Simulation summary

In experiments on unstrained Y2BiO2 (ThCr2Si2 type, I4/mmm), a = 3.873, c = 13.186 Å (polycrystal, reduced with Y, 75 mol% purity, powder XRD Rietveld). According to r2SCAN, Y2BiO2 (I4/mmm) (+2.4% biaxial strain in the (100) plane) has a length of lattice vector c of 13.81 angstrom, a crystallographic density D_x of 6.703 g/cm3, a mean nearest-neighbour distance of 2.492 angstrom, a d_min(Y–first shell) of 2.214 angstrom, a maximum first-shell bond length around yttrium of 2.253 angstrom and a strain perpendicular to the (100) plane of -2.007 %.

According to rev-vdW-DF2, TiTaMnNi (F4̄3m) (+1% isotropic strain within the (001) plane) has a density of states within about 0.2 eV of the Fermi energy of 1.107 states/eV per atom, an avg. Fermi velocity v_F of 2.798 10⁵ m/s, a total energy per atom referenced to zero strain of 1.702 meV atom⁻¹ and an average in-plane stress (tensile positive) of 2.158 GPa.

According to LDA, ZrTiB4 (P6/mmm) (1 + 1 superlattice) has a density of states within about 0.4 eV of the Fermi energy of 0.125 states/eV per atom.

Measurements on Cs2PdC2 (P-3m1) find a = 5.633 Å (X-ray powder diffraction). At the HSE06 level, Cs₂PdC₂ (P3̄m1) shows a crystallographic density D_x of 4.408 g/cm3, a mean nearest-neighbour distance of 2.244 angstrom, a lattice constant a of 5.706 angstrom, a length of lattice vector c of 5.295 angstrom and a mean Cs-site bond distance (CN = 12) of 3.693 angstrom.

According to PET-OMat-S (machine-learned potential), NbW (Fd-3m) (-3% uniaxial strain along [001], other dimensions held) has a lowest optical-branch frequency at the BZ center (negative for an imaginary mode) of 168.3 cm⁻¹.

As measured, unstrained BaNb2O6 (C2221) has a band gap of 3.77 eV (powder, diffuse reflectance). At the rev-vdW-DF2 level, barium metaniobate (C2/m) (uniaxial strain ε = -2.4% along [001]) shows a computed lowest direct bandgap of 3.551 eV.

According to PBEsol, Zr₄NiCu (I422) (remark: without LO-TO splitting) has a highest phonon wavenumber at q = 0 (without LO–TO splitting) of 238 cm⁻¹.

According to MACE-MPA-0 (machine-learned potential), SrSc₂HfO₆ (R3) has a VRH shear modulus G of 65.34 GPa, a Young's modulus E in the Hill approximation of 168.9 GPa, a single-crystal elastic constant C11 of 255.3 GPa, a single-crystal elastic constant C12 of 115.5 GPa, a single-crystal elastic constant C13 of 76.83 GPa and a single-crystal elastic constant C33 of 193.4 GPa.

According to rigid-ion Morse (force field), zinc metastannate (C2/m) has a VRH shear modulus G of 55.35 GPa, a Young's modulus E in the Hill approximation of 147.8 GPa, a polycrystalline Poisson's ratio ν (Hill average) of 0.335, a longitudinal wave velocity of the polycrystalline aggregate of 5.926 km/s, a transverse elastic wave velocity in the polycrystal of 2.950 km/s and a Debye temperature derived from elastic moduli of 429.1 K.

According to PBEsol, TiIr3 (P63/mmc) has a ΔE_f of -0.67 eV/atom.

According to PET-OMat-S (machine-learned potential), TaIr₂Ga (P4/mmm) has a ΔE_f of -0.58 eV/atom.

According to HSE06, AuPt2Zn (I-4m2) has a ΔE_f of -0.28 eV/atom.

According to CAM-B3LYP, K₃Lu₃SeS₅ (P31m) has a computed band gap of 6.22 eV.

According to DD-r²SCANH, ScCd₃AlO₆ (R3m) has a computed lowest direct bandgap of 2.929 eV.

According to r²SCAN+rVV10, Ti₁₀CdIn (C2/m) (uniaxial strain ε = -2% along [100]) has an atomic volume of 17.5 A^3/atom.

As measured, Ta2O5 (Amm2) at ambient pressure has a band gap of 4.0 eV (powder, diffuse reflectance). According to HSE06, tantalum pentoxide (Pmmn) (at 10 GPa) has a computed lowest direct bandgap of 4.273 eV.

According to r²SCAN+D3(BJ), CoV₂S₆ (C2/m) has a density of states within about 0.2 eV of the Fermi energy of 0.402 states/eV per atom, a spin polarization around the Fermi energy of 80.14 % and a largest local spin magnetic moment μ_spin of 0.677 μB.

According to HSE06, Ag₂ZnSiO₄ (Pc) (+3% isotropic strain within the (001) plane) has a maximum first-shell bond length around oxygen of 1.648 angstrom and a strain perpendicular to the (001) plane of -3.421 %.

Measurements on unstrained CuAlO2 (delafossite 3R, R-3m) find a highest zone-centre phonon of 773 cm⁻¹ (powder, 300 K, Raman spectroscopy). According to PET-OMat-S (machine-learned potential), 3R-copper aluminum oxide (+1.5% (101̄0) biaxial strain, out-of-plane dimension fixed) (remark: without LO-TO splitting) has a highest phonon wavenumber at q = 0 (without LO–TO splitting) of 693 cm⁻¹.

According to HSE06, Hf₃TiCN₃ (Pmmm) has a computed band gap of 0.00 eV.

At the WC level, IrAgCu6 (P4/mmm) (remark: doubtful: it includes the strain energy of another functional's geometry) shows a ΔE_f of 0.10 eV/atom.

At the HSE06 level, RbLiZrF6 (P312) shows an atomic volume of 17.6 A^3/atom.

According to PET-OMAD-S (machine-learned potential), PtCu₃ (Pm3̄m) (uniaxial strain ε = +1% along [110]) has an atomic volume of 12.4 A^3/atom.

At the SevenNet-0 (machine-learned potential) level, TaV₂C₂ (R3̄m) shows a VRH shear modulus G of 85.24 GPa, a Young's modulus E in the Hill approximation of 227.6 GPa, a single-crystal elastic constant C11 of 346.9 GPa, a single-crystal elastic constant C12 of 152.5 GPa, a single-crystal elastic constant C13 of 178.5 GPa and a single-crystal elastic constant C33 of 362.1 GPa.